Calculations on CdBeS2 in Pna2_1, #33 with Boltzmann equation in r2SCAN+rVV10 yield a coherence fraction κC/(κP + κC) at 300 K from r2SCAN BTE calculations of 1.89 %, a max-to-min anisotropy ratio of the phonon thermal conductivity at 300 K from r²SCAN BTE calculations of 1.16, a minimum over directions of the lattice thermal conductivity κl at 300 K from r2SCAN Boltzmann transport of 7.41 W m-1 K-1, a r2SCAN Boltzmann-equation mean phonon linewidth relative to frequency at 300 K of 1.12 % and an average κL at 300 K (BTE, r2SCAN) of 7.85 W m-1 K-1.
Calculations on Sc3AsTe3 in I4_132, #214 with r2SCAN yield a G of 35 GPa and a Young's modulus of 86 GPa.
Calculations on Mn5Co6Al in Cmmm, #65 with r2SCAN, for the best-conducting or the mean polarisation (remark: above a zero of ε1 at 1.44 eV that is too damped to count) yield a ħω_p of the lowest plasmon (most conductive polarisation or polarisation average) of 16.24 eV.
With r2SCAN, we obtain for ScTi2N2 in R-3m, #166 a mean atomic volume of 12.0 Å³ per atom.
With Boltzmann equation in r2SCAN+rVV10, with Mg's mass set to 112.4, we obtain for MgGeAs2 in I-42d (temperature: 300, mass of: Mg, mass: 112.4) a wave-like tunneling fraction of the lattice thermal conductivity at 300 K from the Boltzmann transport equation in r2SCAN with the mass of one element altered of 1.04 %, a Γ_4ph/Γ_total of heat-carrying phonons at 300 K (r2SCAN, BTE, mass of one element changed) of 9.9 %, a phonon mean free path at 50% cumulative lattice thermal conductivity at 300 K (BTE, r2SCAN, one element's mass changed) of 203.3 nm, a κph,a (300 K, r2SCAN BTE, modified mass for one atomic species) of 9.85 W m-1 K-1, a b-axis lattice thermal conductivity at 300 K (BTE, r2SCAN) with the atomic mass of one element changed of 9.85 W m-1 K-1 and a c-axis lattice thermal conductivity at 300 K from the Boltzmann transport equation in r2SCAN with the atomic mass of one element altered of 10.10 W m-1 K-1.
Calculations on 1T-LiTiSe2 in P-3m1, #164 with r2SCAN+rVV10 (remark: the magnetic order is undecided) yield a magnetic moment per atom of 0.25 μ_B/atom.
Calculations on Ba5In4Te4S7 in Imm2, #44 with r2SCAN yield a κL along a at 300 K (BTE, r2SCAN) of 1.92 W m-1 K-1, a κ_lat,b (300 K, BTE, r2SCAN) of 0.66 W m-1 K-1, a κph ∥ c (300 K, BTE, r2SCAN) of 0.88 W m-1 K-1, a phonon mean free path at which the normalized cumulative κL reaches 0.5 (BTE with r2SCAN, T = 300 K) of 14.8 nm, an average lattice thermal conductivity κL at 300 K without isotope scattering (Boltzmann transport equation, r2SCAN) of 1.16 W m-1 K-1 and a four-phonon scattering rate of heat-carrying phonons normalized to their total rate at 300 K (Boltzmann equation, r2SCAN functional) of 13.5 %.
Calculations on LiAl in Pm-3m with r2SCAN yield an rms Fermi velocity of 12.18 10⁵ m/s, an a-axis plasma frequency of 7.66 eV, a plasma frequency for light polarized along b of 7.66 eV and a c-axis plasma frequency of 7.66 eV.
With r2SCAN, we obtain for Nd2CoS in Cmcm, #63 a formation energy from the elements of -1.16 eV per atom.
With r2SCAN with independent particles and HSE06's gap, at long wavelengths, we obtain for wolframite-type magnesium tungstate in P2/c, #13 (gap: HSE06, wavelength: 1000, thickness: 500) a static refractive index in the independent-particle approximation of 2.08 and a zero-frequency birefringence at the independent-particle level of 0.100. In the lab, it shows a refractive index of 2.016 (at 1064 nm, middle principal value, prisms).
Calculations on AsSe2 in P2_1, #4 with rev-vdW-DF2 yield a magnetic moment per atom of 0.00 μ_B/atom.
Calculations on wolframite-type zinc molybdate with r2SCAN yield a magnetic moment per atom of 0.00 μ_B/atom.